First-principles data

With r2SCAN meta-GGA, we obtain for Li32Ta31SbO64 [P-6m2] a volume of 10 Å³/atom. With B3LYP, we obtain for tetragonal SiS2 [I-42d] a volume of 24 Å³/atom. Experiment gives it a volume of 21.34 Å³/atom (diffraction). With r2SCAN meta-GGA, we obtain for MnNi$_2$ [P4/mmm] a volume of 11 Å³/atom. With r²SCAN+rVV10, we obtain for EuTiO$_3$ (europium titanate) [Pm-3m] a volume of 12 Å³/atom. Experiment gives it a volume of 11.91 Å³/atom (diffraction).